Calculations on Ir₃Pd (Pmmn) with r2SCAN meta-GGA yield a mass density of 19.70 g/cm3, a mean nearest-neighbour distance of 2.685 Å, a length of lattice vector a of 4.466 Å, a b-axis lattice constant of 5.475 Å, a c-axis length of 4.709 Å and a mean Ir-site bond distance (CN = 12) of 2.730 Å. With SevenNet-l3i5 (machine-learned potential), we obtain for Ni₂AgAl₅ (Imm2) a cell volume per atom of 14.3 Å^3/atom. Calculations on Sc₂CI₂ (P3̄m1) ((0001) biaxial strain, ε = -0.5%) with rev-vdW-DF2 yield a cell volume per atom of 22.7 Å^3/atom. Calculations on wurtzite indium arsenide (P6₃mc) with GFN1-xTB (tight binding) yield a cell volume per atom of 28.1 Å^3/atom. As measured, InAs (F-43m) has a volume of 27.79 Å³/atom (diffraction). Calculations on Ti3PtSi4 (Pm) (-1.5% uniaxial strain along [001]) with r2SCAN meta-GGA yield a d_max from Si to its first coordination shell of 2.784 Å and a mean ε_trans of 0.480 %. Calculations on RuNi₃Pt₂ (P3m1) with r2SCAN meta-GGA yield a net magnetic moment μ of 0.34 μB per atom. With r2SCAN meta-GGA, we obtain for ErPtSb (F4̄3m) a net magnetic moment μ of 0.98 μB per atom. Calculations on ZnGa3 (P4/mmm) with r2SCAN+D3(BJ) yield a calculated energy gap of 0.00 eV. Calculations on KHCl₂ (R3̄m) with DFT-LDA yield a frequency of the lowest Γ-point optical mode (negative values denote imaginary frequencies) of 104.1 cm^-1. Calculations on B₁₃P₂ (R3̄m) with DFT-LDA yield a density of states within about 0.4 eV of the Fermi energy of 0.207 states/eV per atom. Calculations on Sc₅PTe₄ (Immm) with r2SCAN+D3(BJ) yield a cell volume per atom of 23.6 Å^3/atom. With PET-OMat-S (machine-learned potential), we obtain for Zr₄Ir₇Ge₆ (Im3̄m) a B0 of 194 GPa. Calculations on Mg2SiO4 (P-3m1) with HSE06 hybrid DFT yield a calculated energy gap of 6.63 eV. In experiments on Mg2SiO4 (forsterite, Pnma), the band gap is 8.7 eV (300 K, normal-incidence specular reflectance). With SevenNet-l3i5+D3(BJ) (machine-learned potential), we obtain for PbCl2-type cadmium fluoride ((010) biaxial strain, ε = +3%) a cell volume per atom of 12.8 Å^3/atom. In the lab, unstrained CdF2 (Fm-3m) shows a volume of 13.03 Å³/atom (diffraction). With SevenNet-0 (machine-learned potential), we obtain for W₃GaC₂ (P6₃/mmc) (remark: doubtful: it relaxed to a cell whose proportions differ from the given one's by over 8%; without LO-TO splitting) a highest optical phonon frequency at Γ of 568 cm^-1. With rev-vdW-DF2, we obtain for InBiSb₂S₃Te₃ (Pm) a reflectivity R(λ = 589 nm) of 60.41 %, an index of refraction at 589 nm of 4.595, a k at 589 nm of 3.889, an index of refraction at 193 nm of 1.394 and a k at 193 nm of 1.482. With LDA+U, we obtain for ordered CrGaSe₀.₅S₂.₅ (Cm) (FM spin arrangement) a max. atomic spin moment ms of 2.937 μ_B. With r2SCAN meta-GGA, we obtain for FeAg2CuO4 (P2/m) a length of lattice vector a of 5.389 Å, a b-axis lattice constant of 2.877 Å, a c-axis length of 6.431 Å, a mass density of 7.035 g/cm3, a mean nearest-neighbour distance of 1.953 Å and a β angle of the conventional unit cell of 109.1 °. Calculations on C₅H₃I₂N (Fmm2) with optB88-vdW yield a cell volume per atom of 15.9 Å^3/atom. When C5H3I2N (Fmm2) is measured, the volume is 16.30 Å³/atom (148 K, diffraction). Calculations on InGa2Te4 (Pm) with SCAN+rVV10 yield a density of states within about 0.4 eV of the Fermi energy of 0.178 states/eV per atom. Calculations on MnCoIn (I4mm) with rMS-RPBEl yield a formation energy of -0.06 eV/atom. With DFT (PBEsol), we obtain for ordered Mg₀.₆Hg₀.₄Se (I4̄m2) ((001) biaxial strain, ε = -0.75%) a me* of 0.09 m_e. With SevenNet-l3i5+D3(BJ) (machine-learned potential), we obtain for Nb₃TeCl₇ (P3m1) (remark: without LO-TO splitting) a highest optical phonon frequency at Γ of 355 cm^-1. With PET-OMat-S (machine-learned potential), we obtain for ordered Zn₀.₆Hg₀.₄S₀.₂Te₀.₈ (R3m) a formation energy of -0.31 eV/atom.